Computed values

Calculations on vanadium on the Zr site in FePd9Zr2 in P4/mmm (substitution level 1/4) with PET-OMat-S (machine-learned potential) yield an energy of substitution of 2.41 eV.
With DFT-PBEsol, we obtain for InSn2Te3 in P-3m1 a mean density of states in a window of roughly ±0.2 eV centred on EF of 0.400 states/eV per atom.
Calculations on the neutral O interstitial in ordered PbS0.25Se0.5Te0.25 in Cmmm (calculated in a cell of 32 atoms) with DFT-HSE06 yield a calculated largest energy gap near the Fermi level of 0.771 eV and a calculated energy gap between occupied and unoccupied states of 0.771 eV.
Calculations on the (11-20) surface of CdAlSbSe in R3m (15.2 Å film) with PET-OMAD-S (machine-learned potential) yield a surface energy σ of 0.44 J/m².
Calculations on the Cu4Si (110) surface in I4/m (7.9 Å thick layer) with DFT-r2SCAN yield a vacuum work function of 3.97 eV.
With r²SCAN+rVV10, we obtain for InSiTe3 in P-31m a cell length a of 7.095 angstrom and a c of 7.232 angstrom.
Calculations on Nb3Ti5C8 in R3m with DFT-r2SCAN yield a cell length a of 3.108 angstrom and a c of 60.71 angstrom.
Calculations on a neutral W-site vacancy in MgO6WZn2 in R3 (calculated in a cell of 40 atoms) with DFT-HSE06 yield a calculated energy gap between occupied and unoccupied states of 1.796 eV, a total spin magnetic moment of the cell of 6 Bohr magnetons and a largest on-site spin moment of 0.834 Bohr magnetons.
Calculations on Ga4GeSb2Te in I-42m with DFT-r2SCAN yield an E_f of -0.23 eV/atom.
Calculations on a neutral Ag-site vacancy (site 3 of 3) in Ag4Ba2Bi3Sb in P-4m2 (calculated in a cell of 30 atoms) with DFT-r2SCAN yield a mean density of states in a window of roughly ±0.4 eV centred on EF of 0.392 states/eV per atom.
With DFT-r2SCAN, we obtain for the MgPd4ScSn2 (11-20) surface in R-3m (11.4 Å thick layer) a mean density of states in a window of roughly ±0.2 eV centred on EF of 0.446 states/eV per atom.
Calculations on ordered Ba1.5Sr1.5SnO in R-3m with DFT-PBEsol yield an average volume per atom of 29.1 Å^3/atom.
With DFT-r2SCAN, we obtain for Ag6AlMg in P4/mmm a mean density of states in a window of roughly ±0.4 eV centred on EF of 0.269 states/eV per atom.
Calculations on the ordered Sr0.5Ca1.5Zn (110) surface in P4/mmm (10.5 Å thick layer) with DFT-r2SCAN yield an average nearest-neighbor distance of 3.226 angstrom, a slab thickness between the outermost nuclei of 9.168 angstrom and a shortest interatomic distance of 3.042 angstrom.
With DFT-PBEsol, we obtain for the PbSr2 (110) surface in Pnma (9.1 Å thick layer) (remark: doubtful) a vacuum work function of 2.81 eV.
With r²SCAN+rVV10, we obtain for the Co5Ni2 (001) surface in C2/m (16.2 Å thick layer) a mean density of states in a window of roughly ±0.2 eV centred on EF of 0.834 states/eV per atom, a spin polarisation in the vicinity of the Fermi level of -68.12 % and a largest on-site spin moment of 2.181 Bohr magnetons.
Calculations on Ta2W4GaB7 in C2 with DFT-r2SCAN yield a density of 13.92 g/cm3, an average nearest-neighbor distance of 2.053 angstrom, a cell length a of 4.550 angstrom, a cell length b of 14.34 angstrom, a c of 4.546 angstrom and a lattice angle β of the conventional cell of 91.73 °.
With DFT-PBEsol, we obtain for a thin film exposing the (100) face of HfInPtRh (thickness ≈ 8 Å, Tl substituted for the outermost In) a vacuum work function of 4.31 eV.
Calculations on Sc3Se2 in Pnma with DFT-r2SCAN yield a mean density of states in a window of roughly ±0.4 eV centred on EF of 0.577 states/eV per atom.
With HISS, we obtain for the Pb7S5Se2 (010) surface in P-1 (8.5 Å thick layer) an IP of 4.92 eV.
With r²SCAN+rVV10, we obtain for epsilon-tantalum mononitride in P-62m a mean density of states in a window of roughly ±0.4 eV centred on EF of 0.097 states/eV per atom.
Calculations on Zr5TeS3 in Cm with DFT-PBEsol yield an average volume per atom of 20.8 Å^3/atom.
With DFT-r2SCAN, we obtain for C on the N site (site 7 of 8) in ordered In0.625Ga0.375N in Pm (substitution level 1/16) a cell length a of 5.920 angstrom, a cell length b of 3.392 angstrom, a c of 11.14 angstrom, an average nearest-neighbor distance at the 4-coordinate dopant site of 2.102 angstrom and a relative change in volume per atom of 0.545 %.
Calculations on the CoPtZn2 (110) surface in Fm-3m (8.3 Å thick layer) with DFT-PBEsol yield a mean density of states in a window of roughly ±0.2 eV centred on EF of 0.895 states/eV per atom and a largest on-site spin moment of 1.325 Bohr magnetons.
With DFT-HSE06, we obtain for CsS3 in P-1 an average volume per atom of 33.3 Å^3/atom. Experimentally, it has a volume of 30.64 Å³/atom (diffraction).
With DFT (LDA), we obtain for As on the Se site (site 5 of 5) in ordered In0.375Ga0.625Se0.625S0.375 in P3m1 (substitution level 1/15) (remark: doubtful: it includes the strain energy of another functional's geometry) an energy of substitution of 1.80 eV.
Calculations on a neutral As-site vacancy (next to 2 Ga and 2 In) in ordered In0.4Ga0.6P0.2As0.8 in Cm (calculated in a cell of 30 atoms) with DFT (LDA) yield a calculated largest energy gap near the Fermi level of 0.381 eV and a calculated energy gap between occupied and unoccupied states of 0.000 eV.
Calculations on a thin film exposing the (001) face of AsMnSe (approximately 8 Å thick, indexed in the unit cell of the ordered structure) with DFT-PBEsol yield a mean density of states in a window of roughly ±0.2 eV centred on EF of 0.560 states/eV per atom, a spin polarisation in the vicinity of the Fermi level of -21.07 % and a largest on-site spin moment of 2.446 Bohr magnetons.
With PET-OMAD-S+D3(BJ) (machine-learned potential), we obtain for the (100) surface of Cs2PtH4 in P42/mnm (6.1 Å film) a surface energy σ of 0.31 J/m².
With AM05, we obtain for Ge on the Te site in 1T-platinum ditelluride (substitution level 1/18) (remark: doubtful: it includes the strain energy of another functional's geometry) an energy of substitution of 0.22 eV.
Calculations on neutral vanadium on the Sr site in Ni2O8SrV2 in R-3 (calculated in a cell of 52 atoms) with DFT-HSE06 yield a calculated energy gap between occupied and unoccupied states of 2.433 eV, a total spin magnetic moment of the cell of 3 Bohr magnetons and a largest on-site spin moment of 2.231 Bohr magnetons.
With DFT-HSE06, we obtain for a neutral Rh-site vacancy in Al5RhZr in P4/mmm (vs. pure elements, 28 atoms/cell) (remark: doubtful: it includes the strain energy of another functional's geometry) a formation energy of 4.01 eV.